{"formula": "intermetallic CaAuCu₄", "sg": "F-43m", "xc": "HISS+SOC", "density of states within about 0.2 eV of the Fermi level [states/eV per atom]": 0.331}
{"formula": "sodium lithium cadmium oxide NaLiCd₃O₄", "sg": "Cm", "xc": "r2SCAN", "remark": "doubtful", "hole mass (harmonic mean over directions) [m_e]": 0.844}
{"formula": "intermetallic CsKAl₂Pb₂", "sg": "P4mm", "case": "on the lattice of CsKIn2Pb2", "xc": "PBEsol", "lowest optical phonon at the zone centre (negative if imaginary) [cm⁻¹]": 35.65}
{"formula": "MgCuAl", "sg": "Imma", "case": "at 15 GPa", "xc": "r2SCAN+D3(BJ)-ATM", "density of states within about 0.2 eV of the Fermi level [states/eV per atom]": 0.184}
{"formula": "cobalt tin silicide Co₄SnSi₇", "sg": "P-43m", "xc": "HSE06", "remark": "doubtful: it includes the strain energy of another functional's geometry", "formation energy [eV per atom]": -0.19}
{"formula": "Cd₂SnGeP₄", "sg": "I-4", "case": "+3.6% biaxial strain in the (100) plane, other dimensions held", "xc": "PBEsol", "remark": "without LO-TO splitting", "highest zone-center phonon [cm⁻¹]": 325}
{"formula": "indium gallium aluminum phosphide InGa₂Al₂P₅", "sg": "Imm2", "xc": "r2SCAN", "electron effective mass [electron masses]": 0.35}
{"formula": "Cs2K2Mg4SbAs3", "sg": "I4mm", "xc": "PBEsol", "hole mass (harmonic mean over directions) [m_e]": 0.559, "shear modulus (Hill average) [GPa]": 13.90, "Young's modulus (Hill average) [GPa]": 34.33, "highest zone-centre vibration of the computed cell [cm⁻¹]": 305.2, "energy of mixing from CsKMg2Sb2 and CsKMg2As2 in the P4mm structure [meV/atom]": 11.60, "Poisson's ratio (Hill average)": 0.235}
{"formula": "intermetallic MgGa₂", "sg": "R-3m", "xc": "HSE06", "density of states within about 0.2 eV of the Fermi level [states/eV per atom]": 0.421, "mean Fermi velocity [10⁵ m/s]": 10.23, "elastic constant C11 [GPa]": 31.90, "elastic constant C12 [GPa]": 57.07, "elastic constant C13 [GPa]": 28.99, "elastic constant C33 [GPa]": 88.26}
{"formula": "zircon-type BNbO₄", "observed": "volume 8.81 Å³/atom (diffraction)", "xc": "PET-MAD-S 1.6 (machine-learned potential)", "volume [Å³ per atom]": 8.9}
{"formula": "In₃GaP₃Bi", "sg": "Pmm2", "xc": "PET-OMAD-S (machine-learned potential)", "remark": "metallic, and in good metals electrons carry most of the heat; the lattice part leaves out scattering by electrons, so may be too high", "lowest optical phonon at the zone centre (negative if imaginary) [cm⁻¹]": 31.36, "mean lattice thermal conductivity at 300 K [W/(m K)]": 3.441, "mean lattice thermal conductivity at 300 K with a single isotope of each element [W/(m K)]": 3.465}
{"formula": "VWGe₂Si₂", "sg": "P4mm", "xc": "r2SCAN", "density [g/cm³]": 8.697, "mean distance to the nearest neighbour [Å]": 2.568, "lattice constant a [Å]": 3.226, "lattice constant c [Å]": 8.001, "mean distance from the V site to its 10 nearest neighbours [Å]": 2.617}
{"formula": "NbAuAl2", "sg": "P4/mmm", "xc": "PET-OMat-S (machine-learned potential)", "elastic constant C44 [GPa]": 72.85, "Poisson's ratio (Hill average)": 0.296, "longitudinal speed of sound in a polycrystal [km/s]": 5.097, "transverse speed of sound in a polycrystal [km/s]": 2.744, "elastic Debye temperature [K]": 359.0}
{"formula": "CdSnSTe", "sg": "Pmm2", "xc": "PET-OMAD-S (machine-learned potential)", "shear modulus (Hill average) [GPa]": 18.02, "Young's modulus (Hill average) [GPa]": 45.78, "Poisson's ratio (Hill average)": 0.271, "longitudinal speed of sound in a polycrystal [km/s]": 3.094, "transverse speed of sound in a polycrystal [km/s]": 1.736, "elastic Debye temperature [K]": 191.4}
{"formula": "PdAuCu", "sg": "I4mm", "case": "on the lattice of PdAuAg", "xc": "PBEsol", "density of states within about 0.2 eV of the Fermi level [states/eV per atom]": 0.445, "mean Fermi velocity [10⁵ m/s]": 7.191, "Drude plasma energy (mean over directions) [eV]": 6.546, "Drude plasma energy (in the basal plane) [eV]": 6.628, "Drude plasma energy (along c) [eV]": 6.377, "resistivity times mean free path, ρλ (mean over directions) [10⁻¹⁶ Ω m²]": 9.171}
{"formula": "potassium lithium arsenide K₂LiAs", "sg": "R3m", "xc": "HSEsol", "volume [Å³ per atom]": 29.3}
{"formula": "bismuth gallium aluminum arsenide BiGa₂Al₃As₆", "sg": "P3m1", "xc": "HSE06", "computed band gap [eV]": 0.51}
{"formula": "HgZn3S3Se", "sg": "R3m", "xc": "PBEsol", "volume [Å³ per atom]": 21.4}
{"formula": "BeS (beryllium sulfide)", "sg": "P-3m1", "xc": "rev-vdW-DF2", "energy relative to the wurtzite structure [meV/atom]": 130.2}
{"formula": "delafossite CuFeO2", "sg": "R-3m", "observed": "saturation moment per atom 1.25 μB (delafossite, rhombohedral, powder, in a saturating field, 8 K, pulsed-field magnetization)", "xc": "r2SCAN+SOC", "magnetic moment [μB per atom]": 1.25}
{"formula": "CuAl₂AsS₂", "sg": "I-4m2", "case": "on the lattice of CuGa2AsS2", "xc": "HSE06", "mean distance to the nearest neighbour [Å]": 2.339, "mean distance from the Al site to its 4 nearest neighbours [Å]": 2.368}
{"formula": "MgScHf", "sg": "P3m1", "xc": "HSE12", "elastic constant C13 [GPa]": 13.54, "elastic constant C33 [GPa]": 152.7, "elastic constant C44 [GPa]": 36.94, "Poisson's ratio (Hill average)": 0.210, "longitudinal speed of sound in a polycrystal [km/s]": 4.624, "transverse speed of sound in a polycrystal [km/s]": 2.802}
{"formula": "sodium aluminum tin telluride NaAlSnTe₄", "sg": "I-4", "xc": "r2SCAN", "volume [Å³ per atom]": 37.6}
{"formula": "MgMoO₄ (magnesium molybdate)", "sg": "C2/c", "xc": "HISS", "remark": "without LO-TO splitting", "highest zone-center phonon [cm⁻¹]": 961}
{"formula": "CdSiP2", "sg": "I-42d", "case": "+0.5% uniaxial strain along [100]", "xc": "LDA", "volume [Å³ per atom]": 20.4}
{"formula": "In₂Ga₂TeSe₂S", "sg": "Cm", "xc": "LDA", "computed band gap [eV]": 0.46}
{"formula": "Bi₃InSe₃Te₃", "sg": "R3m", "xc": "PET-MAD-S 1.6+D3(BJ) (machine-learned potential)", "formation energy [eV per atom]": -0.40}
{"formula": "SnGeSi₆", "sg": "R3m", "xc": "PBEsol", "formation energy [eV per atom]": 0.07}
{"formula": "2H-YCuO2", "sg": "P63/mmc", "case": "-1.6% uniaxial strain along [0001]", "xc": "r2SCAN", "static dielectric constant": 10.3}
{"formula": "intermetallic Nb₇Au", "sg": "P4/mmm", "case": "at 4 GPa", "xc": "PBEsol", "remark": "without LO-TO splitting", "highest zone-center phonon [cm⁻¹]": 252}
{"formula": "titanium molybdenum nitride TiMoN₂", "sg": "Pmmn", "xc": "PET-OMat-S (machine-learned potential)", "bulk modulus [GPa]": 302}
{"formula": "MgTe", "sg": "R3m", "observed": "MgTe (P63mc): volume 32.42 Å³/atom (diffraction)", "xc": "PBEsol+D3(BJ)", "volume [Å³ per atom]": 32.4}